First-principles data

Crystal & Space group & Theory & Volume [Å³ per atom] & experimental value \\
\hline
BaCuAl$_3$N$_4$ & P-1 & HSE06 hybrid DFT & 12.1 & - \\
Ni$_3$B & Pnma & revTPSS & 9.1 & volume 9.48 Å³/atom (293 K, diffraction) \\
K$_2$Ra$_2$BaO$_4$ & Cm & r2SCAN meta-GGA & 24.5 & - \\
LuTiSi & I4/mmm & DFT (PBEsol) & 18.8 & - \\
Ti$_2$SnO$_6$ & C2/c & r2SCAN meta-GGA & 11.1 & - \\
Zr$_4$GaSi$_7$ & Imm2 & r2SCAN meta-GGA & 16.9 & - \\
BeCO$_3$ & I4$_1$/acd & r2SCAN+rVV10 & 10.2 & - \\
Fe$_5$Pt$_3$ & P4/mmm & r2SCAN meta-GGA & 13.2 & - \\